First-principles data

formula	symmetry	case	theory	remark	result	observed
Cd3ZnSe2Te2	#156	neutral Cd-on-Se antisite defect (Cd_Se) (next to 1 Cd and 3 Zn), simulation box of 32 atoms	HSE06@PBE	-	computed max. energy gap near EF 0.313 eV; computed gap between the highest occupied and lowest unoccupied levels 0.029 eV	-
YSc4N5	#12	(100)-oriented surface, film thickness 9.4 Å	DFT (PBE)	-	EA 3.12 eV	-
Cd4Zn2Te5S	#1	-	DFT (PBEsol)	-	average electron effective mass 0.07 m_0	-
Li2ClF	#123	(110)-oriented surface, film thickness 21.2 Å	r2SCAN+D3(BJ)	-	ionisation energy 7.92 eV	-
Na4OBr2	I4/mmm	(001) surface, 7.3 Å film	DFT (PBE)	doubtful: it includes the strain energy of another functional's geometry	γ_surf 0.12 J m⁻²	-
WSSe	Cm	sheet, 1 layer	DFT-LDA	-	computed minimum direct energy gap 1.681 eV	WSSe (alloy, P63/mmc): optical gap 1.77 eV (1 layer, micro-photoluminescence peak)
orthorhombic platinum monogermanide	-	Sn substitutional on Ge (Sn_Ge), 1/16 substitution	SevenNet-l3i5 (machine-learned potential)	-	substitution energy 0.10 eV	-
TiMoNH	#160	-	DFT (PBE)	-	DOS near EF (about ±0.2 eV) 0.472 states/eV per atom; average electron speed at the Fermi level 3.568 10⁵ m/s	-
Ge7Sn3	Imm2	-	PET-OMat-S (machine-learned potential)	-	average volume per atom 27.5 Å3/atom	-
rhombohedral aluminum carbide	#166	(11-20)-oriented surface, film thickness 6.6 Å	B3LYP	-	computed minimum direct energy gap 2.964 eV	-
CdZnSiS4	Imma	-	RPBE+D3	-	average volume per atom 19.5 Å3/atom	-
β-tin nitride	-	(0001)-oriented surface, film thickness 8.7 Å	DFT (PBE)	-	electron work function 5.72 eV	-
trigonal antimony triiodide	-	sheet, 1-layer	PBE+D3(BJ)	-	cleavage energy 0.21 J m⁻²	-
InGa3Al2N6	#115	Cd substitutional on In (Cd_In), 1/4 substitution	DFT (PBEsol)	doubtful	total magnetic moment per cell 0.335 Bohr magnetons; highest spin moment of any atom 0.057 Bohr magnetons	-
monoclinic aluminum niobate	-	-	HSE06@PBE	-	computed minimum direct energy gap 5.816 eV	-
ZnCd2S3	#36	-	DFT (PBEsol)	-	average volume per atom 22.8 Å3/atom	-